Calculated properties

Q: What does r2SCAN shifted to the HSE06 gap give for hexagonal La2O2S (P-3m1)?
A: The refractive index at long wavelengths is 2.15, the electronic permittivity is 4.64, the refractive index at 589 nm is 2.22, the birefringence at long wavelengths is 0.017, the birefringence at 589 nm is 0.019 and the Abbe number is 27.
When it is measured, the refractive index is 2.2 (hexagonal, single crystal) and the electronic permittivity is 4.67.